Calculated properties

crystal  space group  system  experimental value  method  remark  result
Co3Se4  C2/m  -  -  hybrid DFT (HSE06)  -  magnetic moment 0.2 μB per atom
hexagonal pentatitanium trisilicide  -  neutral Ti-on-Si antisite defect, 32-atom cell  -  DFT-PBEsol  -  mean outward shift of the defect site's first shell of neighbours 0.017 Å; largest shift of a host atom 0.192 Å
hexagonal Fe$_{6}$GeSi$_{5}$Zr  P-6m2, No. 187  -  -  DFT-PBEsol  not the ground state  magnetic moment 0.6 μB per atom
triclinic Cd$_{3}$Hg$_{3}$Se$_{2}$Te$_{4}$  P1, No. 1  neutral Te vacancy defect (next to 3 Cd and 1 Hg), 24-atom cell, from the pure elements  -  r²SCAN+D3(BJ)  doubtful: it includes the strain energy of another functional's geometry  formation energy 1.8 eV
trigonal CoOS  P3m1, No. 156  2D sheet, 2 layers  -  DFT-PBEsol  -  density of states within about 0.2 eV of the Fermi level 1.147 states/eV per atom
Mo3Al3SiGe2  C2  -  -  WC  doubtful: it includes the strain energy of another functional's geometry  energy of mixing from MoAlGe and MoAlSi in the P3212 structure 2.557 meV/atom
MgZnSe2  P63mc  -  -  MACE-MPA-0 (machine-learned potential)  without LO-TO splitting  highest zone-center phonon 314 cm⁻¹
orthorhombic Cd$_{2}$Te$_{3}$Zn  Imm2, No. 44  -  -  RPBE  -  volume 36 Å³ per atom
hexagonal cesium magnesium chloride  P6$_{3}$/mmc, No. 194  -  -  DFT-PBE  doubtful: it includes the strain energy of another functional's geometry  formation energy -2.0 eV per atom
orthorhombic AsCd (010)  Pbca, No. 61  7.8 Å film  -  HSE06@PBE  -  calculated smallest direct gap 1.183 eV
cristobalite-type boron phosphate  I-4, No. 82  neutral P vacancy defect, 48-atom cell, from the pure elements  -  PBE+D3  doubtful: it includes the strain energy of another functional's geometry  formation energy 14.7 eV
beta-Sn3N4  P63/m  (0001) surface, 3.4 Å film  Sn3N4 (Fd-3m): ionisation energy 5.9 eV (film)  DFT-PBE  -  ionization energy 5.9 eV
hcp zirconium (0001)  -  12.9 Å film  Zr (α (hcp), P63/mmc): mean surface energy 1.9 J/m²  DFT-PBEsol  -  surface energy 1.7 J/m²
orthorhombic ordered Si$_{0.5}$Ge$_{0.5}$ (100)  Pnma, No. 62  13.1 Å film, hydrogen-capped  -  DFT (r2SCAN)  -  calculated smallest direct gap 0.782 eV
PdNiGe  P4/nmm  -  -  DFT-PBEsol  -  density of states within about 0.4 eV of the Fermi level 0.208 states/eV per atom
half-Heusler TaFeSb  F-43m  (110) surface, 6.3 Å film  -  DFT-PBE  doubtful  surface energy 2.0 J/m²
CdInAlO4  R3m  -  -  DFT-PBE  -  electron effective mass 0.21 electron masses
Pt4SSe4Te3  Pm  -  -  rev-vdW-DF2  -  density 9.733 g/cm³; mean distance to the nearest neighbour 2.582 Å; lattice constant a 6.445 Å; lattice constant b 3.782 Å; lattice constant c 10.61 Å; β of the conventional cell 94.30 °
rhombohedral CdMgSe$_{5}$Zn$_{3}$ (11-20)  R3m, No. 160  4.1 Å film  -  DFT-PBEsol  -  electron affinity 3.5 eV
In4AlGa3O12  R3  -  -  DFT (r2SCAN)  doubtful: it includes the strain energy of another functional's geometry  formation energy -2.1 eV per atom
rhombohedral Al$_{2}$AsIn$_{2}$P$_{3}$  R3m, No. 160  neutral Al vacancy defect (next to 3 As and 1 P), 32-atom cell  -  DFT (r2SCAN)  -  largest spin moment on one atom 0.150 μB
monoclinic ordered MoSi$_{0.5}$Ge$_{0.5}$  P2$_{1}$, No. 4  -  -  DFT (r2SCAN)  -  density of states within about 0.2 eV of the Fermi level 0.636 states/eV per atom
Ir3Pt  Pmmn  (010) surface, 3.8 Å film  -  PET-OMAD-S (machine-learned potential)  -  surface energy 2.8 J/m²
tetragonal PSnSr (100)  P4/nmm, No. 129  6.5 Å film  -  PW91  doubtful: it includes the strain energy of another functional's geometry  surface energy 0.7 J/m²